Task: estimate the revPBE result for B1 silver chloride.
Answer: arithmetic mean of the Voigt and Reuss shear moduli 5.00 GPa, polycrystalline Young's modulus (Hill) 14.29 GPa, c11 37.09 GPa, c12 31.02 GPa and c44 7.00 GPa
In experiments on it, the shear modulus is 8.1 GPa (rocksalt), the Young's modulus is 20 GPa, the C11 is 60.1 GPa (single crystal, 293 K, ultrasonic), the C12 is 36.2 GPa (single crystal, 293 K, ultrasonic) and the C44 is 6.2 GPa (295 K).

Q: What does SevenNet-l3i5 (machine-learned potential) give for Mo2WHfN4 (#12)?
A: The arithmetic mean of the Voigt and Reuss shear moduli is 101.2 GPa, the polycrystalline Young's modulus (Hill) is 267.1 GPa, the VRH Poisson's ratio is 0.320, the longitudinal acoustic velocity (polycrystalline average) is 5.675 km s⁻¹, the polycrystalline transverse sound velocity is 2.922 km s⁻¹ and the elastic-constant Debye temperature TD is 442.3 K.

Task: estimate the PET-OMat-S (machine-learned potential) result for thallium antimony telluride (#166).
Answer: arithmetic mean of the Voigt and Reuss shear moduli 12.97 GPa, polycrystalline Young's modulus (Hill) 33.69 GPa, c11 49.11 GPa, c12 15.22 GPa, c13 22.74 GPa and c33 33.54 GPa

Task: estimate the SevenNet-0 (machine-learned potential) result for Ba3Ga3Si2VO14 (#150).
Answer: arithmetic mean of the Voigt and Reuss shear moduli 40.84 GPa, polycrystalline Young's modulus (Hill) 106.9 GPa, c11 138.6 GPa, c12 66.62 GPa, c13 68.65 GPa and c33 152.1 GPa

Q: What does MACE-MPA-0 (machine-learned potential) give for NaCoCl3 (Cmcm)?
A: The arithmetic mean of the Voigt and Reuss shear moduli is 17.98 GPa and the polycrystalline Young's modulus (Hill) is 46.47 GPa.

Q: What does MACE-MPA-0 (machine-learned potential) give for Cu2WTi (#123)?
A: The arithmetic mean of the Voigt and Reuss shear moduli is 56.87 GPa, the polycrystalline Young's modulus (Hill) is 151.6 GPa, the c11 is 254.6 GPa, the c12 is 127.1 GPa, the c13 is 120.2 GPa and the c33 is 159.7 GPa.

Task: estimate the rigid-ion Morse (force field) result for strontium titanate (#99) (remark: doubtful).
Answer: arithmetic mean of the Voigt and Reuss shear moduli 96.32 GPa, polycrystalline Young's modulus (Hill) 242.8 GPa, c11 255.1 GPa, c12 125.9 GPa, c44 125.9 GPa and VRH Poisson's ratio 0.261
When SrTiO3 (Pm-3m) is measured, the shear modulus is 116.8 GPa, the Young's modulus is 285 GPa and the Poisson's ratio is 0.232 (bulk).

Q: What does PET-OMat-S (machine-learned potential) give for triiron aluminide (#225)?
A: The arithmetic mean of the Voigt and Reuss shear moduli is 48.29 GPa, the polycrystalline Young's modulus (Hill) is 128.9 GPa, the c11 is 140.8 GPa, the c12 is 124.7 GPa, the c44 is 124.8 GPa and the VRH Poisson's ratio is 0.335.
When it is measured, the Young's modulus is 141 GPa, the C11 is 171 GPa (298 K), the C12 is 131 GPa (sound velocities) and the C44 is 138 GPa (sound velocities).